| compound | space group | case | method | volume [Å³ per atom] | experimental value |
|---|---|---|---|---|---|
| A15 V3Au | Pm-3n | -1.2% biaxial strain in the (001) plane | r2SCAN | 13.9 | unstrained V3Au (Pm-3m): volume = 15.57 Å³/atom (diffraction) |
| RbLi2F3 | I4/mmm | - | MS1 | 12.4 | - |
| Ca2LaMg3 | P4/mmm | - | LDA | 29.9 | - |
| Cu2GaS3 | Cm | - | PBEsol | 17.8 | - |
| CaO2Sr | P4/nmm | 2 + 2 superlattice | r2SCAN | 15.7 | - |
| TiHfB2 | Amm2 | - | rev-vdW-DF2 | 11.7 | - |
| BiMgO3 | R-3 | +2% biaxial strain in the (10-10) plane | PBEsol | 13.9 | - |
| Ca3GeO | Imma | +0.75% biaxial strain in the (001) plane | r2SCAN | 21.1 | unstrained Ca3GeO (Pm-3m): volume = 21.14 Å³/atom (diffraction) |